Calculated properties

tetragonal Ru3 Ti2 W1 [P4/mmm] was studied in GGA-PBEsol, where its volume equals 14.2 Å3/atom. Within PET-OMAD-S (machine-learned potential), cubic magnesia (MgO) [Fm$\bar{3}$m] (+1% biaxial strain in the (111) plane) is found to have a strain energy of 2.264 meV per atom and a mean in-plane stress σ$_{∥}$ (positive = tensile) of 3.816 GPa. Within GGA-PBE, body-centered cubic potassium metal (-2.4% biaxial strain in the (110) plane) is found to have a volume of 62.4 Å3/atom. In the lab, unstrained K (Im-3m) shows a volume of 75.62 Å³/atom (diffraction). trigonal Al2 As1 Ga1 P2 [P3m1] was studied in GGA-PBE, where its formation energy equals -0.51 eV atom⁻¹. Within GGA-PBEsol, cubic ordered BaSe$_{0.25}$S$_{0.75}$ [Pm$\bar{3}$m] is found to have a theoretical electronic band gap of 1.96 eV. Within GGA-PBEsol, tetragonal Al1 As4 Ga2 In1 [I$\bar{4}$2m] is found to have a crystallographic density D$_{x}$ of 5.016 g/cc, an average nearest-neighbor distance of 2.478 Å, a cell parameter a of 5.768 Å, a unit-cell parameter c of 11.56 Å and a mean distance between the arsenic site and the 4 closest atoms of 2.501 Å. Within GGA-PBEsol, tetragonal ordered Ta$_{0.5}$Nb$_{0.5}$Ag [P4/mmm] (on the lattice of TaNbRu2) is found to have an electronic density of states near the Fermi level (within about 0.2 eV) of 1.061 states/eV per atom, an average band velocity magnitude at E$_{F}$ of 3.031 10⁵ m/s, a polarization-averaged intraband plasma energy of 5.217 eV, an unscreened plasma energy in the basal plane of 5.354 eV, a c-axis unscreened plasma energy of 4.931 eV and an orientation-averaged ρλ product of 9.191 10⁻¹⁶ Ω m². tetragonal Os1 Ru1 Si2 [P4/mmm] was studied in r²SCAN, where its electronic density of states near the Fermi level (within about 0.4 eV) equals 0.126 states/eV per atom. Within optB86b-vdW, B32 lithium aluminide is found to have a volume of 16.1 Å3/atom. alpha-nickel monosulfide [P6$_{3}$/mmc] was studied in PET-OMat-S (machine-learned potential), where its lowest optical-branch frequency at the BZ center (negative for an imaginary mode) equals 99.97 1/cm. cristobalite-type boron arsenate (at 10 GPa) was studied in PET-OMat-S (machine-learned potential), where its κ$_{l}$,avg (300 K) equals 37.27 W m-1 K-1, its κ$_{L}$ (⊥ c, 300 K) equals 35.46 W m-1 K-1, its lattice thermal conductivity parallel to c (300 K) equals 40.90 W m-1 K-1 and its average lattice thermal conductivity of the isotopically pure crystal at 300 K equals 37.41 W m-1 K-1. antifluorite Li2Se [Fm-3m] (at 6 GPa) was studied in GGA-PBEsol, where its average electron effective mass equals 0.34 mₑ. trigonal B1 In1 P2 [P3m1] was studied in r²SCAN+rVV10, where its electronic density of states near the Fermi level (within about 0.2 eV) equals 0.085 states/eV per atom. ZnTe [F-43m] was studied in GGA-PBE, where its volume equals 29.3 Å3/atom. In experiments on it, the volume is 28.08 Å³/atom (diffraction). Within GGA-PBEsol, ScGaN2 [R-3m] is found to have a formation energy of -1.11 eV atom⁻¹. tetragonal B1 In1 N2 [P$\bar{4}$m2] (-3% biaxial strain in the (001) plane, other dimensions held) was studied in HSE06@PBE, where its theoretical minimum direct band gap equals 2.101 eV.